compound; space group; method; remark; theoretical Eg [eV]; experiment
MgMn2O8; P-3m1; r2SCAN+rVV10; -; 1.75; -
triclinic GeV₂O₆; P-1; r2SCAN+U; -; 0.45; -
tetragonal CdP₂; I4₁22; r²SCAN; -; 0.99; CdP2 (phase not stated): band gap = 2.02 eV
γ-MoC; -; r²SCAN; -; 0.00; MoC (phase not stated): band gap = 0 eV (a metal, no gap)
rhombohedral Li₇NbO₆; R3; r²SCAN; -; 4.27; -
orthorhombic RbMgI₃; Pnma; r2SCAN+rVV10; -; 3.87; -
KCuHfS3; Cmcm; r²SCAN; -; 0.98; optical gap = 1.7 eV (roughly, at an unstated temperature, by diffuse reflectance, on a powder)
Rb2BaMo2O8; R-3m; r²SCAN; -; 4.94; optical gap = 4.4 eV (UV/Vis-NIR absorption edge)
hexagonal W₃MoSe₈; P-6m2; r2SCAN+rVV10; -; 1.04; -
monoclinic CaNiF₅; C2/c; r2SCAN+U; -; 1.64; -
tetragonal La₃WN₅; I4/mcm; r²SCAN; -; 1.08; -
cubic Laves phase NbCr₂; -; r²SCAN; -; 0.00; -
trigonal La₂YO₃; P-3m1; r²SCAN; -; 0.00; -
monoclinic ScO₂; C2/m; r²SCAN; -; 3.93; -
spinel Y2CdS4; Fd-3m; r2SCAN+rVV10; -; 1.54; -
monoclinic Na₂S₄O₆·2H₂O; C2; r²SCAN; -; 3.99; -
rhombohedral La₂NiMnO₆; -; r2SCAN+U; -; 1.83; La2NiMnO6 (P21/c): band gap = 1.4 eV
monoclinic ZrTiSe₄; P2/m; r2SCAN+rVV10; -; 0.00; -
YNi2P2; I4/mmm; r²SCAN; -; 0.00; -
rhombohedral ScIn(BO₃)₂; R-3; r²SCAN; -; 4.83; -
trigonal Sm₂O₂(CN₂); P-3m1; r²SCAN; 4f levels left out; 4.21; -
orthorhombic Na₃AgO₂; Ibam; r²SCAN; -; 1.53; -
Magnéli phase Ti₇O₁₃; -; r2SCAN+U; -; 0.54; -
rhombohedral ZrSe₂; R-3m; r2SCAN+rVV10; -; 0.55; ZrSe2 (1T, P-3m1): band gap = 1.1 eV
monoclinic Mg₂Cd₂TeSe₃; C2; r2SCAN+rVV10; -; 1.97; -
orthorhombic SrGa₂S₄; Cccm; r²SCAN; -; 3.14; SrGa2S4 (orthorhombic layered, Fddd): band gap = 3.93 eV (powder, UV-vis-NIR diffuse reflectance)
Ca3ReO6; P21/c; r²SCAN; -; 0.19; -
monoclinic Ba₃Al₂S₆; C2/c; r2SCAN+rVV10; -; 3.38; -
orthorhombic MgCd₃Te₄; Amm2; r2SCAN+rVV10; -; 1.53; -
rhombohedral BaSr₂V₂O₈; R-3m; r²SCAN; -; 4.12; -
AgCu2F6; C2/m; r²SCAN; -; 0.00; -
orthorhombic MnSnSb₂O₈; Cmmm; r2SCAN+U; -; 0.00; -